vdW-DF3-opt2 gives orthorhombic ordered Hf0.5Ti0.5Cr2 (space group No. 51) (uniaxially strained by -4.5% along [100], zero transverse strain) a mean density of states in a window of roughly ±0.4 eV centred on E_F of 0.707 states/eV per atom.
BLYP+D3(BJ) gives monoclinic Si2H2Cl4 (space group No. 14) a volume per atom of 21.3 Å3/atom.
DFT (PBEsol) gives rhombohedral Sc4CoCu2Ga (space group No. 166) (remark: without LO-TO splitting) a top zone-centre optical mode of 256 1/cm.
DD-RSH-CAM gives C22H12O4 (space group P-1) a theoretical bandgap energy of 4.09 eV.
MGGAC predicts that M-niobium(V) oxide (uniaxial strain ε = +2% along [110]) has a theoretical bandgap energy of 2.45 eV. In the lab, unstrained Nb2O5 (U3O8 type) shows a band gap of 3.3 eV.
DFT (r2SCAN) predicts that EuAg (space group Pnma) has a v_L (polycrystal) of 2.754 km s⁻¹, an isotropic aggregate V_S of 1.435 km s⁻¹ and a Debye temperature (elastic) of 155.9 K.
DFT (r2SCAN) predicts that tetragonal Rb2HCl (space group No. 123) (remark: without LO-TO splitting) has a top zone-centre optical mode of 397 1/cm.
WC predicts that cubic PuZn2 (space group No. 227) has a net spin moment of 1.80 μ_B/atom.
vdW-DF2 gives monoclinic CaTiBr5 (space group No. 15) (remark: doubtful: it includes the strain energy of another functional's geometry) a formation energy per atom of -1.98 eV atom⁻¹.
DFT (r2SCAN) gives Rb2KAg3Sb2 (space group R-3m) an effective mass of electrons of 0.35 m_e.
GW (G0W0 from r²SCAN) predicts that C3H5P3O8 (space group Cmc21) has a theoretical minimum direct band gap of 8.105 eV.
rSCAN predicts that moganite (silicon dioxide) (space group No. 15) (under +4.5% shear between [010] and [001]) has a theoretical minimum direct band gap of 6.713 eV. Experimentally, unstrained SiO2 (P42/mnm) has an optical gap of 8.75 eV (single crystal, 290 K, optical absorption threshold).